Calculated properties

| crystal | symmetry | case | method | result | expt. |
|---|---|---|---|---|---|
| Cl3Cu5S2 | C2 | - | r2SCAN | magnetization M 0.00 μB per atom | - |
| LiCuO2 | I41/amd | - | r2SCAN+U+rVV10 | cell volume per atom 8.3 Å^3/atom | - |
| Ge6NiTm2 | Cmce | - | r2SCAN | shear elastic modulus 73 GPa; modulus of elasticity 176 GPa | - |
| Pt3Cu2ZnH2 | P4/mmm | - | PBEsol | crystallographic density D_x 14.98 g/cm³; E_compound − E_competing phases 40 meV atom⁻¹; DOS at E_F 0.25 per eV per atom | - |
| BeCu2Se4Si | I-4 | - | r2SCAN | theoretical E_gap 1.58 eV | - |
| calcium metavanadate | I4mm | (100) surface plane | r2SCAN | surface energy 0.52 J/m² | - |
| N3TiY2 | P63/mmc | - | r2SCAN | cell volume per atom 12.8 Å^3/atom | - |
| BaCdS2 | R-3m | - | HSE06+D3 | cell volume per atom 24.6 Å^3/atom | BaCdS2 (Pnma): volume 26.38 Å³/atom (diffraction) |
| Cu2P3S5Y7 | P3m1 | (10-16) surface plane | r2SCAN | surface energy 0.76 J/m² | - |
| SbTe5 | R-3m | (0001) surface | r2SCAN+rVV10 | surface energy 0.19 J/m² | - |
| Cl5ErRb2 | Pnma | - | r2SCAN+rVV10 | shear elastic modulus 10 GPa; modulus of elasticity 27 GPa | - |
| CoSbSe | P213 | - | DD-r2SCANH with spin-orbit coupling | bandgap difference (lowest direct − fundamental, DD-r2SCANH) 0.17 eV | - |
| ordered Cd0.5Zn0.5Te0.5Se0.5 | R3m | - | r2SCAN+rVV10 | magnetization M 0.00 μB per atom | - |
| MnRhTe2Zr2 | P-4m2 | (112) surface plane, no spin | r2SCAN+rVV10 | surface energy 1.62 J/m² | - |
| dialuminium titanium pentaoxide | Pnma | - | TASK | theoretical difference between the minimum direct gap and the fundamental gap with the TASK functional 0.02 eV | - |
| C4ScTa3 | Pm-3m | - | r2SCAN | shear elastic modulus 226 GPa; modulus of elasticity 542 GPa | - |